GaAl2P2As (P3m1) (-1% uniaxial strain along [11-20]) was studied in DFT-LDA, where its calculated smallest direct gap equals 1.431 eV. Within HSEsol, ZrNb2C (Cmmm) is found to have a density of states within about 0.2 eV of the Fermi level of 0.391 states/eV per atom and a mean Fermi velocity of 4.427 10⁵ m/s. Within SevenNet-l3i5 (machine-learned potential), Hf2Ti2CN3 (P3m1) is found to have an elastic constant C44 of 89.96 GPa, a Poisson's ratio (Hill average) of 0.288, a longitudinal speed of sound in a polycrystal of 6.455 km/s, a transverse speed of sound in a polycrystal of 3.523 km/s and an elastic Debye temperature of 525.6 K. Within GGA-PBEsol, SnGe4C (I-4m2) (+1.5% biaxial strain in the (001) plane, other dimensions held) is found to have an energy relative to the unstrained cell of 4.371 meV/atom and a mean in-plane stress, positive in tension of 2.384 GPa. Within GGA-PBEsol, GaGe<sub>2</sub>P (No. 122) is found to have a lowest optical phonon at the zone centre (negative if imaginary) of 71.95 cm⁻¹, a mean lattice thermal conductivity at 300 K of 23.17 W/(m K), a lattice thermal conductivity across the c axis at 300 K of 24.06 W/(m K), a lattice thermal conductivity along the c axis at 300 K of 21.38 W/(m K) and a mean lattice thermal conductivity at 300 K with a single isotope of each element of 24.60 W/(m K). Ca<sub>2</sub>InNi<sub>2</sub> intermetallic (No. 71) was studied in DFT-LDA (remark: without LO-TO splitting), where its highest zone-center phonon frequency equals 217 cm⁻¹. Na<sub>2</sub>FrAsSe<sub>4</sub> (No. 121) was studied in TASK (remark: doubtful), where its hole mass (harmonic mean over directions) equals 1.990 m_e. Within HSE, W<sub>2</sub>RuCu intermetallic (No. 65) is found to have a calculated band gap of 0.00 eV. Within r²SCAN+D3(BJ), Mg<sub>3</sub>ZnSe<sub>4</sub> (magnesium zinc selenide) (No. 8) is found to have a volume of 25.0 Å³ per atom. Within HSE, Cd<sub>7</sub>S<sub>2</sub>Se<sub>2</sub>Te<sub>3</sub> (No. 160) is found to have a calculated band gap of 0.83 eV. Within AM05, Mo<sub>2</sub>IrRh intermetallic (No. 123) ((001) in-plane biaxial strain of +2.4%) is found to have a density of states within about 0.2 eV of the Fermi level of 0.520 states/eV per atom, a mean Fermi velocity of 6.786 10⁵ m/s, an energy relative to the unstrained cell of 26.62 meV/atom and a mean in-plane stress, positive in tension of 12.55 GPa. La<sub>2</sub>ScInO<sub>6</sub> (lanthanum scandium indium oxide) (No. 148) (with the lattice vectors of La<sub>2</sub>AlInO<sub>6</sub>) was studied in LDA+U, where its calculated band gap equals 4.45 eV. Within HSE, Cd3MgS3Te (R3m) (remark: without LO-TO splitting) is found to have a highest zone-center phonon frequency of 311 cm⁻¹. tetragonal SiS2 (I-42d) (-4.5% uniaxial strain along [001]) was studied in GGA-PBEsol, where its volume equals 21.5 Å³ per atom. Experimentally, unstrained SiS2 (I-42d) has a volume of 21.34 Å³/atom (diffraction). Within r²SCAN, Rh<sub>3</sub>Pd intermetallic (No. 139) is found to have a density of states within about 0.2 eV of the Fermi level of 1.479 states/eV per atom, a mean Fermi velocity of 3.529 10⁵ m/s, a Drude plasma energy (mean over directions) of 7.019 eV, a Drude plasma energy (in the basal plane) of 7.487 eV, a Drude plasma energy (along c) of 5.976 eV and a resistivity times mean free path, ρλ (mean over directions) of 4.674 10⁻¹⁶ Ω m². Within MACE-MPA-0 (machine-learned potential), Ba<sub>6</sub>MgZnSe<sub>8</sub> (barium magnesium zinc selenide) (No. 155) is found to have a volume of 33.8 Å³ per atom. GaGe<sub>2</sub>Sb (No. 122) (pressure: 6 GPa) was studied in r²SCAN, where its change in volume equals -8.157 %. HfAuAl intermetallic (No. 216) was studied in GGA-PBEsol (remark: doubtful), where its mean electronic relative permittivity equals 21.24 and its long-wavelength refractive index (mean over directions) equals 4.609. Within r²SCAN, CaCd<sub>2</sub>As<sub>2</sub> (calcium cadmium arsenide) (No. 164) is found to have a volume of 24.3 Å³ per atom. When it is measured, the volume is 23.99 Å³/atom (diffraction). Within HSE, Cd3Y6Al2In (Immm) is found to have a density of states within about 0.4 eV of the Fermi level of 0.492 states/eV per atom. Ag7Sn (Fm-3m) (+1.5% biaxial strain in the (111) plane) was studied in GFN1-xTB (tight binding) (remark: without LO-TO splitting), where its highest zone-center phonon frequency equals 189 cm⁻¹. BaCaSnBi (Pmmm) was studied in GGA-PBEsol, where its density of states within about 0.2 eV of the Fermi level equals 0.492 states/eV per atom and its mean Fermi velocity equals 7.620 10⁵ m/s. VTaP<sub>2</sub> (vanadium tantalum phosphide) (No. 44) (with the lattice vectors of VMoP<sub>2</sub>) was studied in LDA (VWN), where its density of states within about 0.2 eV of the Fermi level equals 0.211 states/eV per atom and its mean Fermi velocity equals 2.765 10⁵ m/s. Zr<sub>2</sub>TaSi<sub>3</sub>C<sub>6</sub> (No. 156) was studied in rMS-RPBEl, where its formation energy equals 0.00 eV per atom. CaLuPO (No. 166) was studied in GGA-PBEsol, where its hole mass (harmonic mean over directions) equals 1.721 m_e, its shear modulus (Hill average) equals 25.32 GPa, its Young's modulus (Hill average) equals 66.68 GPa, its elastic constant C11 equals 92.08 GPa and its elastic constant C12 equals 51.32 GPa. ScAlN<sub>2</sub> (scandium aluminum nitride) (No. 115) ((110) plane strained biaxially by +2%, remaining dimensions unchanged) was studied in PET-MAD-S 1.6+D3(BJ) (machine-learned potential), where its energy relative to the unstrained cell equals 10.95 meV/atom and its mean in-plane stress, positive in tension equals 6.841 GPa. Within PBEsol+D3, Al<sub>3</sub>As<sub>2</sub>Sb (No. 156) ((0001) plane strained biaxially by +2%, remaining dimensions unchanged) is found to have an energy relative to the unstrained cell of 9.843 meV/atom and a mean in-plane stress, positive in tension of 2.946 GPa. Within rMS-RPBEl, TaNbC<sub>2</sub> (tantalum niobium carbide) (No. 187) is found to have a density of states within about 0.2 eV of the Fermi level of 0.419 states/eV per atom and a mean Fermi velocity of 6.389 10⁵ m/s. Y<sub>3</sub>SnSb<sub>4</sub> (yttrium tin antimonide) (No. 221) was studied in r²SCAN, where its formation energy equals -0.99 eV per atom. Within GGA-PBEsol, In<sub>4</sub>AlGaN<sub>6</sub> (indium aluminum gallium nitride) (No. 6) is found to have a volume of 13.8 Å³ per atom. IrSiGe (No. 31) was studied in GGA-PBEsol, where its density of states within about 0.2 eV of the Fermi level equals 0.329 states/eV per atom, its shear modulus (Hill average) equals 76.14 GPa, its Young's modulus (Hill average) equals 197.8 GPa, its Poisson's ratio (Hill average) equals 0.299, its longitudinal speed of sound in a polycrystal equals 5.141 km/s and its transverse speed of sound in a polycrystal equals 2.752 km/s. Within ωB97X, AgLi<sub>2</sub>PSe<sub>4</sub> (No. 121) is found to have a calculated band gap of 6.82 eV.